orthorhombic MgB4 (Pnma) | derived from diffusion Monte Carlo on cohesion (with LDA's fixed nodes) and from the RPA on formation and cohesion (on r²SCAN's orbitals) | RPA underestimation of the cohesive energy 0.38 eV/atom
triclinic BaAg2MnO6 (P-1) | r2SCAN meta-GGA | magnetic moment 0.00 μ_B/atom
hexagonal Na6Cd2O2(O2)3 (P-6m2) | derived from G₀W₀@HSE06 | G0W0 correction to the HSE06 band gap 1.82 eV
B20 MnGe, double counting: fixed, bands: r2scan, kelvin: 600 | r²SCAN+DMFT at 600 K with a fixed double counting, paramagnetic | band gap of the paramagnetic state from DMFT 0.0 eV | largest long-lived local moment along one axis in paramagnetic DMFT 1.07 μB | maximum instantaneous local moment along a single axis (DMFT) 2.20 μB; vs measured: MnGe (P213): band gap 0 eV (a metal, no gap)
rhombohedral Cs4BaI6 (R-3c) | r2SCAN meta-GGA | shear modulus μ 5 GPa | Young's modulus E 13 GPa
cubic Fe3IrO6 (Ia-3) | r²SCAN+U | formation energy per atom -1.44 eV/atom
tetragonal Be5Te3Se2 (I-4m2) | the RPA on formation and cohesion (on r²SCAN's orbitals) | E_coh (RPA) 3.46 eV/atom | E_f (RPA) -0.72 eV/atom
orthorhombic K3P11 (Pbcn) | HSE06 hybrid DFT | calculated band-gap energy 2.59 eV
tetragonal W2GaSi2 (P4/nmm), treated as non-magnetic | r2SCAN meta-GGA | mass density 11.56 g/cm^3 | E_coh 5.76 eV/atom | N(EF) 0.299 per eV per atom
ScZnPS (P3m1) | r²SCAN+rVV10 | shear modulus μ 46 GPa | Young's modulus E 117 GPa
orthorhombic YAg3PdO4 (Pnma) | r2SCAN meta-GGA | atomic volume 14.9 Å³ per atom
tetragonal BeNi4Al6SiO16 (I-42d) | r2SCAN meta-GGA | formation energy per atom -2.62 eV/atom
Co2PdPtGe2 (Amm2) | GGA-PBEsol | maximum magnetic moment on an individual atom 1.05 μB | magnetisation μ0M 0.00 T | abs((N_↑ − N_↓)/(N_↑ + N_↓)) at EF 0.00 % | energy of the lowest non-ferromagnetic order relative to the ferromagnetic state -15 meV per magnetic atom
orthorhombic Rb2AgO(NO3) (Pmm2) | r2SCAN meta-GGA | atomic volume 19.2 Å³ per atom
triclinic YSn4Ta3O13 (P1) | r2SCAN meta-GGA | magnetic moment 0.00 μ_B/atom
RbPO3 (Cmcm) | an optimally tuned hybrid with spin-orbit coupling | calculated band-gap energy 7.83 eV